| Crystal | Symmetry | System | Functional | Remark | Result | measured |
|---|---|---|---|---|---|---|
| TbTaO4 | C2/c | (010) surface, 10.9 Å film | DFT-PBEsol | - | IP 5.16 eV | - |
| CaCuO2 | P4/mmm | Mo substituting for Cu, 1 in 8 | DFT-PBEsol | - | density of states within about 0.4 eV of the Fermi energy 0.285 states/eV per atom | - |
| CaMgGe | Pnma | (001) surface, 12.4 Å film | HSEsol+SOC | - | IP 2.66 eV | - |
| CNb2 | P-3m1 | - | DFT-PBEsol | doubtful | mean Fermi speed 2.759 10⁵ m/s | - |
| O3RuSr | I4/mcm | Hf incorporated on the Sr sublattice, 1 out of 8 | DFT-HSE06 | - | density of states within about 0.4 eV of the Fermi energy 0.088 states/eV per atom; spin polarization ratio near the Fermi energy -99.96 %; total spin magnetic moment of the cell 14 Bohr magnetons; max. atomic spin moment ms 1.144 Bohr magnetons | - |
| MgAg8Sn2 | C2/m | (110) surface, 7.9 Å film | WC | doubtful: it includes the strain energy of another functional's geometry | surface energy σ 1.17 J/m2 | - |
| TiTaNbMo6 | Fmm2 | (010) surface, 13.3 Å film | DFT-PBEsol | - | surface energy σ 3.04 J/m2 | - |
| MgPd2As | Pnma | - | DFT-r2SCAN | - | mean atomic volume 16.6 Å³ per atom | - |
| In3NiPd | P-3m1 | (11-20)-oriented surface, 6.7 Å thick film | HSE12s | - | calculated E_gap 0.00 eV | - |
| NbW5Mo2 | C2/m | neutral W vacancy (next to 2 Nb and 6 W), 24-atom cell | DFT-r2SCAN | - | density of states within about 0.4 eV of the Fermi energy 0.559 states/eV per atom | - |
| Pb7S3Se4 | C2/m | - | DFT (LDA) | doubtful: the gap is so narrow that the bands may be inverted | hole conductivity effective mass (directional harmonic mean) 0.101 m_e | - |
| NiPt2Zn | I4/mmm | - | MACE-MPA-0 (machine-learned potential) | without LO-TO splitting | highest Γ-point phonon frequency 203 cm⁻¹ | - |
| HfSnO4 | Cmmm | - | PBEsol+SOC | - | calculated E_gap 2.32 eV | - |
| Hf3O | P6_322 | F incorporated on the O sublattice, 1 out of 6 | SevenNet-0 (machine-learned potential) | - | substitutional energy 1.57 eV | - |
| Cs2F6Fe | P-3m1 | (11-20)-oriented surface, 6.1 Å thick film | DFT-PBEsol | - | surface energy σ 0.20 J/m2 | - |
| Bi2HgSn | Fm-3m | Al incorporated on the Sn sublattice, 1 out of 8 | DFT-r2SCAN | doubtful | substitutional energy -0.36 eV | - |
| Ca2MgS3 | Immm | - | HISS | doubtful | electron band mass 0.41 m_e | - |
| monoclinic F6Li3V | - | neutral missing Li atom (site 5 of 5), 60 atoms/cell | DFT-HSE06 | - | calculated largest energy gap near the Fermi level 2.043 eV; calculated gap between the highest occupied and lowest unoccupied levels 0.071 eV; total spin magnetic moment of the cell 11 Bohr magnetons; max. atomic spin moment ms 1.637 Bohr magnetons | - |
| TiIrP | P31m | - | DFT-HSE06 | - | calculated gap between the highest occupied and lowest unoccupied levels 0.000 eV | - |
| AgRh2Sr6 | P-31m | (11-20)-oriented surface, 3.7 Å thick film | DFT-HSE06 | doubtful: it includes the strain energy of another functional's geometry | surface energy σ 0.57 J/m2 | - |
| Ba3LaO8RuZn | Amm2 | - | DFT-HSE06 | - | total magnetic moment per atom 0.21 Bohr magnetons per atom | - |
| Be2CdS2Se | Cc | - | PET-OMAD-S (machine-learned potential) | - | ΔEf -0.82 eV per atom | - |
| Sc2Se3 | Fddd | - | HLE17 | - | calculated E_gap 1.08 eV | band gap = 2.13 eV |
| Cl6Li2Os | R-3 | - | r²SCAN+SOC | - | calculated E_gap 0.23 eV | - |
| AsNb4P7Ta4 | Cm | Hf incorporated on the Ta sublattice (site 2 of 4), 1 out of 8 | optB86b-vdW | doubtful: it includes the strain energy of another functional's geometry | substitutional energy -0.36 eV | - |
| Ru6IrAg | P4/mmm | neutral Ru-on-Ag antisite, 32-atom cell, from the pure elements | BLYP | doubtful: it includes the strain energy of another functional's geometry | energy of formation -2.28 eV | - |
| BaO3Ti | C2/m | - | DFT-r2SCAN | - | mean atomic volume 16.4 Å³ per atom | BaO3Ti (R3m): volume = 12.84 Å³/atom (diffraction) |
| Ba2In2O5 | P4/mmm | - | DFT-HSE06 | - | calculated largest energy gap near the Fermi level 1.510 eV; calculated gap between the highest occupied and lowest unoccupied levels 1.510 eV | Ba2In2O5 (Ima2): optical gap = 2.94 eV (at an unstated temperature, by diffuse reflectance spectroscopy, on a polycrystal) |
| AsGaInSb | Pmn2_1 | neutral antisite Sb on the As sublattice, 32-atom cell, chemical potentials of the pure elements | DFT-PBEsol | - | energy of formation 0.29 eV | - |
| InPSr | P4/nmm | (1 0 0)-oriented surface, 6.4 Å thick film | TM | doubtful: it includes the strain energy of another functional's geometry | surface energy σ 0.88 J/m2 | - |
| awaruite (FeNi3) | - | Rh incorporated on the Fe sublattice, 1 out of 8 | DFT-r2SCAN | - | a 3.524 Å; mean distance between the dopant and its 12 nearest neighbours 2.516 Å; volume change per atom 0.900 % | - |
| C3Hf6N2O | P-1 | neutral missing C atom (site 2 of 2), 36-atom cell, chemical potentials of the pure elements | DFT-r2SCAN | - | energy of formation 2.93 eV | - |